crystal & space group & system & functional & remark & result & experiment \\
\hline
orthorhombic MgCa$_2$AsSb & Cmc2$_1$, no. 36 & - & rev-vdW-DF2 & doubtful: it includes the strain energy of another functional's geometry & formation energy -1.0 eV per atom & - \\
trigonal RhIrSrO$_6$ & P312, no. 149 & - & PBEsol & - & volume 14 Å³ per atom & - \\
FeIr2Rh & I-4m2 & at 4 GPa & SevenNet-l3i5 (machine-learned potential) & - & lowest optical phonon at the zone centre (negative if imaginary) 91.89 cm⁻¹ & - \\
rhombohedral ordered HgS$_{0.8}$Se$_{0.2}$ & R3m, no. 160 & - & r2SCAN & - & lattice constant a 4.226 Å; lattice constant c 51.83 Å; density 7.521 g/cm³; mean distance to the nearest neighbour 2.574 Å & - \\
tetragonal BiCa$_4$S$_2$Br & I4/mmm, no. 139 & - & BEEF-vdW & - & mean electron effective mass 0.42 electron masses & - \\
tetragonal Pb$_3$RhLa & I4mm, no. 107 & - & HSE06 & without LO-TO splitting & highest zone-center phonon frequency 197 cm⁻¹ & - \\
tetragonal Cu$_6$ScY & P4/mmm, no. 123 & using the YScZn$_6$ cell parameters & r2SCAN & - & density of states within about 0.2 eV of the Fermi level 0.609 states/eV per atom & - \\
rhombohedral Cu$_3$Te$_2$ & R32, no. 155 & - & r2SCAN & - & resistivity times mean free path, ρλ (along c) 26.56 10⁻¹⁶ Ω m² & - \\
monoclinic Ge$_2$BiSbSe$_5$ & Cm, no. 8 & +1% axial strain in the [100] direction & PBEsol & - & energy relative to the unstrained cell 0.491 meV/atom; uniaxial stress, positive in tension 0.609 GPa & - \\
trigonal W$_3$TaC$_2$N$_2$ & P3m1, no. 156 & - & PBEsol & - & elastic constant C33 862.2 GPa; elastic constant C44 293.8 GPa; Poisson's ratio (Hill average) 0.240; longitudinal speed of sound in a polycrystal 6.700 km/s; transverse speed of sound in a polycrystal 3.918 km/s; elastic Debye temperature 593.9 K & - \\
rhombohedral CuPdSr$_2$ & R3m, no. 160 & - & PBEsol & - & calculated band gap 0.0 eV & - \\
monoclinic ordered PbSnSeTe$_{0.5}$S$_{0.5}$ & Cm, no. 8 & -1.6% axial strain in the [010] direction & HSE06 & doubtful: the cells may differ in a second way, such as a distortion that only some of them made, so their differences needn't come from the stated change & lowest optical phonon at the zone centre (negative if imaginary) 24.88 cm⁻¹ & - \\
orthorhombic ordered GdMnSi$_{2.5}$Ge$_{0.5}$ & Amm2, no. 38 & - & PET-OMat-S (machine-learned potential) & - & shear modulus (Hill average) 52.44 GPa; Young's modulus (Hill average) 135.2 GPa; Poisson's ratio (Hill average) 0.289; longitudinal speed of sound in a polycrystal 5.315 km/s; transverse speed of sound in a polycrystal 2.893 km/s; elastic Debye temperature 374.5 K & - \\
tetragonal WCr$_3$Sb$_8$ & P422, no. 89 & - & r2SCAN & - & volume 22 Å³ per atom & - \\
NiSn & P63/mmc & - & PET-OMat-S (machine-learned potential) & - & lowest optical phonon at the zone centre (negative if imaginary) 130.9 cm⁻¹ & - \\
Li2ZrO3 & Cmmm & - & SCAN0 & - & calculated band gap 6.3 eV & Li2ZrO3 (C2/c): smallest direct gap 5.5 eV (powder, UV-vis diffuse reflectance) \\
half-Heusler NiYSb & - & - & r2SCAN & - & volume 21 Å³ per atom & volume 20.96 Å³/atom (diffraction) \\
tetragonal B$_3$As$_2$Sb & I$\bar{4}$m2, no. 119 & +2% equibiaxial strain in (001) & PBEsol & - & calculated smallest direct gap 0.577 eV & - \\
Rh3In4 & R-3m & - & r2SCAN & - & density of states within about 0.2 eV of the Fermi level 0.481 states/eV per atom & - \\
monoclinic Ca$_3$NF$_3$ & P2$_1$/m, no. 11 & - & HSE06 & - & formation energy -2.9 eV per atom & - \\
HfTiSi2 & Amm2 & - & r2SCAN & - & formation energy -0.8 eV per atom & - \\
orthorhombic CoCsS$_2$ & Immm, no. 71 & -2.4% axial strain in the [001] direction & HSE06 & - & net magnetic moment 1.0 μB per atom & - \\
wolframite-type MoNiO$_4$ & - & +2.4% axial strain in the [100] direction & PBEsol+SOC & not the ground state & largest spin moment on one atom 1.520 μB; largest orbital moment on one atom, in size 0.160 μB & unstrained MoNiO4 (C2/m): ordered moment 1.62 μB (for Ni, 1.5 K, neutron powder diffraction) \\
monoclinic NiMnCo$_4$Fe$_6$ & C2/m, no. 12 & - & PET-OMat-S (machine-learned potential) & - & shear modulus (Hill average) 71.47 GPa; Young's modulus (Hill average) 186.9 GPa; Poisson's ratio (Hill average) 0.308; longitudinal speed of sound in a polycrystal 5.560 km/s; transverse speed of sound in a polycrystal 2.931 km/s; elastic Debye temperature 433.7 K & - \\